Simulation summary

| compound | symmetry | case | theory | remark | net magnetization [μ_B/atom] | experimental value |
|---|---|---|---|---|---|---|
| rhombohedral PtMnF6 | R-3 | - | r²SCAN-L | - | 0.00 | - |
| rhombohedral RuLaBa2O6 | R-3 | under uniaxial strain of -1% in the [0001] direction | TASK | not the ground state | 0.30 | - |
| tetragonal ZnCoZrSc | P4mm | - | r²SCAN | - | 0.20 | - |
| orthorhombic Pt2EuSrGe6 | Amm2 | - | MS-PBEl | - | 0.68 | - |
| EuOH | R-3m | -3% biaxial strain in the (0001) plane | r²SCANh | - | 2.00 | - |
| tetragonal ZnRh2Co | P4/mmm | - | DFT-LDA | - | 0.61 | - |
| ScMn3Pb2 | P-3m1 | - | GGA-PBEsol | not the ground state | 1.03 | - |
| rhombohedral Zn3CrZr2 | R-3m | - | r²SCAN | - | 0.00 | - |
| orthorhombic MoMn3 | Immm | -0.8% equibiaxial strain in (001) | optB86b-vdW | - | 0.80 | - |
| MnFe2In3 | Cmmm | - | HSE | - | 0.00 | - |
| trigonal Ga2NiRh3 | P-3m1 | - | LDA (VWN) | - | 0.00 | - |
| rhombohedral VSTe | R-3m | - | vdW-DF-cx | doubtful | 0.37 | - |
| full-Heusler Co2FeGe | - | - | optB88-vdW | - | 1.33 | net moment 1.44 μB/atom |
| L10 NiPt | P4/mmm | - | v2-sregTM | - | 0.58 | Ni0.5Pt0.5 (alloy, Fm-3m): saturation moment per atom 0.22 μB (average moment per atom) |
| cubic RhFe3 | Pm-3m | - | TASK | not the ground state | 2.55 | Fe0.75Rh0.25 (alloy): saturation moment per atom 2.39 μB (0 K) |
| D019 Co3W | - | -3% [0001] uniaxial strain, lateral dimensions fixed | WC | - | 0.17 | - |